Task: estimate the HSE06 (on a learned potential's structures, which DFT didn't relax again where its forces were small, with any size correction from that potential's own relaxations, and in HSE06's lattice) result for Mg6VO8 (Fm-3m).
Answer: HSE06 migration barrier of interstitial H along the lowest-energy path 1.529 eV

Q: What does HSE06 give for ordered Hf0.25Zr0.75O2 (P-1)?
A: The theoretical band gap is 5.28 eV.

Task: estimate the DD-r²SCANH with spin-orbit coupling result for ilmenite-type MgGeO3 (R-3).
Answer: theoretical band gap 7.56 eV
Experiment gives MgGeO3 (Pbca) an optical gap of 5.68 eV (polycrystal, 295 K, diffuse reflectance).

Q: What does r²SCAN+rVV10 give for In26AlP27 (F-43m)?
A: The E_f is -0.36 eV per atom.

Task: estimate the r2SCAN result for LaMg8Al4 (I4/mmm).
Answer: cell volume per atom 21.5 Å³/atom

Q: What does the study of a defect (r²SCAN, against HSE06's band edges) give for H_i in ordered Sn0.5Ge0.5O2 (Cmmm)?
A: The E_form (mid-gap Fermi level, growth conditions favoring the defect) is -0.34 eV.

Task: estimate the PBEsol result for HoTcAl (Imma).
Answer: D_calc 8.86 g/cc, energy above the convex hull of competing phases -5 meV/atom and DOS at the Fermi level 0.65 per eV per atom

Q: What does r²SCAN+rVV10 give for ordered Ta0.25Nb0.75C (Pm-3m)?
A: The bulk modulus B is 324 GPa.

Task: estimate the G₀W₀@r²SCAN result for Mg2GaPN4 (Pc) (atoms: as cut, against: CdTe).
Answer: theoretical electronic energy gap Eg in the G0W0 approximation 5.48 eV

Task: estimate the r2SCAN result for Ta4MoC4 (P3m1).
Answer: D_calc 13.56 g/cc, energy above the convex hull of competing phases 35 meV/atom, E_coh 8.13 eV per atom and DOS at the Fermi level 0.41 per eV per atom

Q: What does r²SCANh give for Mo11CoSi24 (P1)?
A: The theoretical band gap is 0.53 eV.

Q: What does r²SCAN+rVV10 give for K2NaGaAs2 (Ibam)?
A: The ionisation energy of a hydrogen-like donor is 19.0 meV, the effective donor Bohr radius aD is 33.7 Å and the static dielectric constant for point-charge screening is 11.2.

Q: What does r²SCAN+rVV10 give for CrSn24Ge7Te32 (R3m)?
A: The D_calc is 6.29 g/cc, the energy above the convex hull of competing phases is 37 meV/atom, the E_coh is 3.26 eV per atom and the DOS at the Fermi level is 0.08 per eV per atom.

Q: What does r2SCAN give for ThCr2Si2 (I4/mmm) (no spin)?
A: The cell volume per atom is 16.7 Å³/atom.

Q: What does r²SCAN+rVV10 give for ZnBeO2 (Pna21)?
A: The magnetization M is 0.00 Bohr magnetons per atom.

Task: estimate the r2SCAN result for VAl5 (P6322).
Answer: bulk modulus B 104 GPa

Task: estimate the r2SCAN result for LaTi2N2 (Immm).
Answer: site magnetic moment (max.) 0.18 Bohr magnetons, magnetic polarization J 0.00 T, magnitude of the spin polarization at the Fermi level 0.00 % and ferromagnetic stabilization energy relative to the lowest competing magnetic order -20 meV per magnetic atom

Task: estimate the r2SCAN result for Sm2Ru5Ga9 (I4/mmm) (remark: 4f moments left out).
Answer: magnetization M 0.00 Bohr magnetons per atom

Task: estimate the r²SCAN+rVV10 result for Hg4CdTeSe4 (I-4m2).
Answer: elongation of the Wulff shape 1, flatness of the equilibrium crystal habit 1.37, Wulff area ratio A_{hkl}/A_total for the dominant form 42 %, weighted surface energy of the Wulff shape 0.299 J m⁻², 5 nm particle formation energy -0.232 eV per atom and sphericity of the equilibrium crystal shape 0.90

Q: What does r2SCAN give for Y5Te7 (C2/m)?
A: The bulk modulus B is 36 GPa.

Q: What does r2SCAN give for NpPd8(301) (I4/mmm) (remark: on (301), next to Pd)?
A: The ΔE‡_diss(H2S*, r²SCAN) is 0.13 eV and the r2SCAN dissociative adsorption energy of H2S (adjacent fragments) is -1.54 eV.

Task: estimate the PBEsol result for Tm3Pd8Sb4 (Fm-3m).
Answer: G-modulus 33 GPa and Young modulus 92 GPa

Q: What does r2SCAN give for LiSr2Ge2 (P4/mbm)?
A: The G-modulus is 20 GPa and the Young modulus is 50 GPa.

Q: What does r²SCAN (on a learned potential's structures, which DFT didn't relax again where its forces were small, with any size correction from that potential's own relaxations) give for NaSr3TaO6 (R-3c)?
A: The lowest energy barrier for long-range migration of interstitial Cu is 0.818 eV.